Computed values

| compound | symmetry | case | functional | remark | static dielectric constant κ | measured |
|---|---|---|---|---|---|---|
| PbSnBr6 | R3 | - | PBE+D3(BJ) | - | 10.0 | - |
| rhombohedral ordered AlP0.5As0.5 | R3m, no. 160 | +3% (0001) biaxial strain | PBEsol | - | 11.5 | - |
| trigonal AlBN2 | P3m1, no. 156 | -1.5% (0001) biaxial strain | PBE | - | 9.4 | - |
| trirutile lithium hexafluorotitanate | - | uniaxial strain ε = -1.5% along [100] | PBE | - | 10.6 | - |
| zinc-blende GaN | F-43m | -1.2% biaxial strain in the (001) plane | PBE+D3(BJ)-ATM | - | 10.5 | unstrained GaN (zincblende, F-43m): static permittivity = 9.4 (300 K) |
| cubic barium fluoride | Fm-3m, no. 225 | cell parameters taken from SrF2 | PBEsol | - | 5.5 | unstrained BaF2 (fluorite, Fm-3m): static permittivity = 7.32 (298 K) |
| α-quartz SiO2 | P3221 | +2.25% uniaxial strain along [0001], other dimensions held | PBEsol | - | 4.6 | unstrained SiO2 (quartz, P3121): static permittivity = 4.4 (298 K, high frequency) |
| wurtzite BeO | P63mc | +3% uniaxial strain along [11-20], other dimensions held | PBEsol | - | 7.4 | unstrained BeO (P63mc): static permittivity = 6.7 (ceramic) |
| rhombohedral PtSn3S7Se | R3m, no. 160 | +1% axial strain along [0001] at fixed cross-section | PBEsol | doubtful | 13.7 | - |
| zincblende zinc sulfide | F-43m, no. 216 | +2.4% biaxial strain in (001), no Poisson relaxation | PBE | - | 10.2 | unstrained ZnS (F-43m): static permittivity = 8.9 (300 K, oscillator fit to infrared reflectivity) |
| trigonal ZnMg2O3 | P-3m1, no. 164 | - | PBEsol | - | 13.9 | - |
| monoclinic ordered YSc0.5In0.5N2 | P2/m, no. 10 | -1% (010) biaxial strain | PBEsol | doubtful | 59.4 | - |
| trigonal magnesium sulfide | P3m1, no. 156 | -1% (0001) biaxial strain | PBE | - | 6.7 | unstrained MgS (rock salt, Fm-3m): static permittivity = 11 |
| Mg3ZnO4 | P-6m2 | - | PBEsol | - | 8.7 | - |
| monoclinic SnHfSr2O6 | C2/m, no. 12 | external pressure of 8 GPa | PBEsol | - | 18.8 | - |
| orthorhombic ordered Mg0.5Zn0.5O | Pmc21, no. 26 | +3% axial strain along [100] at fixed cross-section | r²SCAN | - | 7.5 | - |
| WZ aluminum arsenide | - | - | PBE | - | 11.5 | AlAs (zincblende, F-43m): static permittivity = 10.1 (298 K) |
| zincblende aluminum nitride | - | uniaxial strain ε = +1% along [001] | r²SCAN | - | 8.1 | AlN (F-43m): static permittivity = 8.07 (film, from the ellipsometric dielectric function) |
| tetragonal InPS4 | I-4, no. 82 | +1.5% biaxial strain in (100), no Poisson relaxation | PBEsol | - | 9.4 | - |
| cubic KBH4 | F-43m | +1% uniaxial strain along [110] | PBE | - | 5.3 | - |
| 1T-hafnium disulfide | P-3m1, no. 164 | +2% axial strain along [1-100] at fixed cross-section | PBE+D3(BJ) | - | 30.7 | unstrained HfS2 (CdI2 type, P-3m1): static permittivity = 20.5 (in the basal plane, 298 K, from oscillator fit to reflectance, infrared reflectance) |
| orthorhombic bismuth selenochloride | Pnma, no. 62 | - | PBE | - | 21.3 | - |
| orthorhombic ZrPb2GeO6 | Amm2, no. 38 | -1.2% (100) biaxial strain | PBEsol | - | 71.2 | - |
| wurtzite GaP | P63mc | -1.2% uniaxial strain along [11-20] | PBE | doubtful | 12.4 | unstrained GaP (F-43m): static permittivity = 11.11 |